Computed values

Formula & Space group & Case & observed & Functional & Remark & Result \\
\hline
La3AgSiS7 & P63 & - & - & PBE & doubtful & mean electron effective mass 1.09 electron masses \\
ordered GaTe0.25Se0.75 & P3m1 & external pressure of 3 GPa & - & PBE+D3(BJ) & - & mean electron effective mass 0.30 electron masses \\
GaN5O14 & I-4 & - & - & MACE-MPA-0+D3(BJ) (machine-learned potential) & - & formation energy -0.65 eV per atom \\
Ag3Cu3Sn2 & Amm2 & +1% uniaxial strain along [010] & - & PBE & - & density of states within about 0.4 eV of the Fermi level 0.265 states/eV per atom; energy relative to the unstrained cell 0.280 meV/atom; uniaxial stress, positive in tension 0.571 GPa \\
FeCo2 & P-6m2 & -2.4% biaxial strain in the (0001) plane & - & PET-OMat-S (machine-learned potential) & - & energy relative to the unstrained cell 29.92 meV/atom; mean in-plane stress, positive in tension -20.16 GPa \\
cubic KTaO3 & - & - & volume 12.69 Å³/atom (298 K, diffraction) & PET-MAD-S 1.6 (machine-learned potential) & - & volume 12.7 Å³ per atom \\
Co3CdN & Pm-3m & - & - & PBE & - & formation energy 0.03 eV per atom \\
CdGe2SiTe5 & P3m1 & - & - & PBE & doubtful: it includes the strain energy of another functional's geometry & formation energy -0.03 eV per atom \\